Computed values

With r2SCAN, we obtain for Ge1 Si5 Sn2 (space group Pm, no. 6) (+1.5% biaxial strain parallel to (100)) a ΔE vs. the undeformed cell of 5.575 meV/atom and a direction-averaged in-plane stress σip (positive for tension) of 2.503 GPa.
With PBEsol, we obtain for W3MoO12 (space group Pmm2) (-3% uniaxial strain along [001]) a first-shell Mo bond distance (max.) of 1.895 Å and a mean transverse strain ε_trans of 0.549 %.
With PBE, we obtain for O7 Pb2 Y2 (space group Fd-3m, no. 227) a volume of 14.4 Å³/atom.
Calculations on MnNiB3O7 (space group Cmme) with PBE+U yield a lattice parameter a of 7.915 Å, a cell length b of 11.74 Å and a c lattice constant of 4.466 Å.
Calculations on Ge1 Hf1 O4 (space group P-4m2, no. 115) with PBEsol (remark: without LO-TO splitting) yield a highest optical phonon frequency at Γ of 739 cm-1.
Calculations on a 2D sheet of In1 S1 (uniaxial strain of -0.75% in the sheet plane, transverse to the shortest primitive vector) with r2SCAN yield an ionization potential of 6.64 eV.
Calculations on L12 PtFe3 (space group Pm-3m) with PBEsol yield a compression modulus of 184 GPa.
With MACE-MPA-0 (machine-learned potential), we obtain for Ga4Al3As6P (space group I-4m2) (remark: without LO-TO splitting) a highest optical phonon frequency at Γ of 392 cm-1.
With PBEsol, we obtain for a 2D sheet of Te2 Zr1 (uniaxial ε = +1% along the shortest lattice translation) a mean NN distance of 2.875 Å, a height difference Δz between the highest and lowest atoms of 3.616 Å, a shortest bond length from Te to its first coordination sphere of 2.875 Å, a first-shell Te bond distance (max.) of 2.881 Å and a lateral strain ε_lat (in-plane) of -0.217 %.
With PBEsol, we obtain for cubic CoO (space group Fm-3m, no. 225) (in the unit cell of FeO) a net magnetization of 1.49 Bohr magnetons per atom.
With MACE-MPA-0+D3(BJ) (machine-learned potential), we obtain for O4 Sn3 Zn1 (space group P4mm, no. 99) a ΔHf of -1.38 eV/atom.
With AM05, we obtain for Cd1 In1 O4 Sc1 (space group R3m, no. 160) (+2.4% biaxial strain parallel to (0001)) a volume of 14.3 Å³/atom.
With PBEsol, we obtain for Ge2STe (space group R-3m) a D_calc of 5.699 g/cc, a mean NN distance of 2.764 Å, a lattice parameter a of 3.987 Å, a c lattice constant of 19.36 Å and a mean distance between the germanium site and the 6 closest atoms of 2.815 Å.
With PW91, we obtain for Ge2 Sb4 Si1 (space group P21/m, no. 11) a computed bandgap energy of 0.00 eV.
Calculations on Ba1 O6 Sr1 Ti2 (space group P4/mmm, no. 123) (-1% biaxial strain parallel to (110)) with r2SCAN yield an effective mass of electrons of 0.62 m_0.
Calculations on C1 N1 Ta2 W2 (space group P2/m, no. 10) (+1.5% strain applied along the [100] axis) with PBEsol yield a DOS within ~0.2 eV of EF of 0.450 states/eV per atom, a ΔE vs. the undeformed cell of 2.452 meV/atom and a uniaxial normal stress (compression negative) of 4.164 GPa.
Calculations on Hf2 S3 Se3 Ti1 (space group P3m1, no. 156) (+1.2% biaxial strain parallel to (0001)) with r²SCAN0 yield a computed bandgap energy of 1.74 eV.
Calculations on Al6 Au5 Pd1 (space group C2/m, no. 12) with PBEsol yield a ΔHf of -0.42 eV/atom.
Calculations on Co1 Fe1 O4 Tl1 (space group Pnma, no. 62) with r2SCAN yield a computed lowest unoccupied minus highest occupied band energy on the Brillouin-zone sampling grid (can exceed the band gap, 0 if smaller than 0.1 eV) of 0.00 eV.
Calculations on Al1 In1 Mg1 O4 (space group R3m, no. 160) (under 1.5 GPa) with RPBE yield an effective mass of electrons of 0.32 m_0.
With PBE0, we obtain for Ba4GeSeTe4 (space group R3m) a computed minimum direct band gap of 2.005 eV.
Calculations on alpha-Zr (+1% strain applied along the [11-20] axis) with PBE yield a DOS within ~0.2 eV of EF of 1.032 states/eV per atom, a mean Fermi velocity ⟨vF⟩ of 3.247 10⁵ m/s, a ΔE vs. the undeformed cell of 0.647 meV/atom and a uniaxial normal stress (compression negative) of 0.958 GPa.
Calculations on ZrTi2Ta2N5 (space group R3m) with r2SCAN yield a ΔHf of -1.57 eV/atom.
Calculations on δ2-MoN (+1.5% strain applied along the [0001] axis) with LDA yield a DOS within ~0.2 eV of EF of 0.479 states/eV per atom, a mean Fermi velocity ⟨vF⟩ of 7.058 10⁵ m/s and a uniaxial normal stress (compression negative) of 10.93 GPa.
With PBEsol, we obtain for Bi2 Ni2 Sr1 Ti1 (space group R3m, no. 160) a lattice parameter a of 4.371 Å, a c lattice constant of 23.91 Å, a D_calc of 8.447 g/cc, a mean NN distance of 2.573 Å, a shortest bond length from Ti to its first coordination sphere of 2.290 Å and a first-shell Ti bond distance (max.) of 2.290 Å.
With MACE-MPA-0 (machine-learned potential), we obtain for Ca8 O10 Sn1 Zn1 (space group R-3m, no. 166) a lowest optical phonon frequency at Γ (imaginary shown as negative) of -52.58 cm-1.
With PBE, we obtain for Ag1 Cs2 F6 Y1 (space group Fm-3m, no. 225) (+1.5% biaxial strain parallel to (110)) (remark: without LO-TO splitting) a highest optical phonon frequency at Γ of 458 cm-1.
With RPBE, we obtain for Au2 Ge1 Pb1 Se4 (space group I-4, no. 82) a computed minimum direct band gap of 0.710 eV.
With PET-OMAD-S (machine-learned potential), we obtain for TiTaSiGe (space group Pmmm) a volume of 15.4 Å³/atom.
Calculations on NaCl-type CdTe with PBE yield a volume of 28.8 Å³/atom. Experiment gives CdTe (F-43m) a volume of 34.01 Å³/atom (diffraction).
Calculations on C1 Ca4 I4 (space group I4/mmm, no. 139) with r²SCAN+D3(BJ) yield a computed minimum direct band gap of 0.392 eV.
Calculations on Hf1 O8 Zr3 (space group Amm2, no. 38) (+3.6% [001]/[010] shear strain) with PBEsol yield an effective mass of electrons of 0.80 m_0.